Crystal; Symmetry; Case; Theory; Remark; Result; experiment
tetragonal C1 N1 Ti1 V1; P4/mmm; +1% uniaxial strain along [001]; GFN1-xTB (tight binding); -; average volume per atom 8.8 Å³/atom; -
cubic barium titanate; Pm-3m; -; PET-MAD-S 1.6 (machine-learned potential); without LO-TO splitting; maximum zone-center phonon frequency (no LO-TO splitting) 459 cm^-1; BaTiO3 (tetragonal perovskite, P4mm): highest zone-centre phonon = 520 cm⁻¹ (powder, 300 K, Raman spectroscopy)
tetragonal PZT 50/50; P4mm; -; SevenNet-0 (machine-learned potential); -; ΔE (vs. I4mm phase) -11.74 meV/atom; -
fcc rhenium; -; -; PBE; -; "D(E) averaged from about 0.2 eV below to about 0.2 eV above EF 0.860 states/eV per atom; mean magnitude of the group velocity on the Fermi surface 7.226 10⁵ m/s; G_Hill 186.9 GPa; E_VRH 478.9 GPa; stiffness matrix element C11 557.1 GPa; stiffness matrix element C12 268.2 GPa"; "Re (P63/mmc): shear modulus = 179 GPa (polycrystal, 293 K); Re (hcp, P63/mmc): Young's modulus = 460 GPa (293 K)"
hexagonal zinc sulfide; P6_3/mmc; -; LDA; doubtful: it includes the strain energy of another functional's geometry; ΔE (vs. Cm phase) 298.2 meV/atom; -
scheelite yttrium niobate; -; at 5 GPa; PET-OMAD-S (machine-learned potential); -; average volume per atom 11.7 Å³/atom; YNbO4 (C2/c) at ambient pressure: volume = 12.22 Å³/atom (diffraction)
tetragonal La2 O6 Sc1 Ti1; P4/mmm; -; PBE; -; "unit-cell parameter a 4.021 Å; unit-cell edge length c 8.025 Å; ρ_calc 5.971 g/cc; mean distance to the closest neighbouring atom 2.156 Å; d_min(O–first shell) 1.948 Å; maximum first-shell bond length around oxygen 2.064 Å"; -
HfZr5N6; Cm; -; r2SCAN; -; D(E) averaged from about 0.4 eV below to about 0.4 eV above EF 0.243 states/eV per atom; -
GaAl2As2Bi; P3m1; on the lattice of GaAl2As2Sb; PET-OMAD-S (machine-learned potential); -; "stiffness matrix element C44 24.36 GPa; ν_VRH 0.316; speed of sound (longitudinal, polycrystalline) 4.232 km/s; isotropic aggregate VS 2.195 km/s; θD from the mean sound velocity 250.5 K"; -
cubic lutetium monosulfide; F-43m; -; PBE; -; bulk modulus B0 67 GPa; -
monoclinic Hf2 S7 Se1 Sn2; Cm; -; r2SCAN; -; "d_min(S–first shell) 2.510 Å; maximum first-shell bond length around sulfur 2.687 Å"; -
orthorhombic Er9 Fe10 Ge10; Immm; -; PBE; -; "unit-cell parameter a 5.382 Å; lattice parameter b 13.27 Å; unit-cell edge length c 14.01 Å"; -
rhombohedral ordered Si0.1Ge0.9; R3m; -; GFN1-xTB (tight binding); doubtful: the gap is so narrow that the bands may be crossed or inverted; calculated band gap Eg 0.06 eV; -
SnGe4SeTe4; Cm; -; r2SCAN0; doubtful: the step to a band edge, which was taken from another method's bands, may not hold here; calculated band gap Eg 1.00 eV; -
trigonal Cd1 Hg1 Se1 Te1; P3m1; +4.5% shear strain between [0001] and [11-20]; PET-OMat-S (machine-learned potential); -; "ΔE vs. the undeformed cell 2.361 meV/atom; shear stress component 0.502 GPa"; -
orthorhombic lead selenide; Cmcm; at 4 GPa; rev-vdW-DF2; -; "maximum first-shell bond length around selenium 3.032 Å; (V − V0)/V0 -8.255 %"; -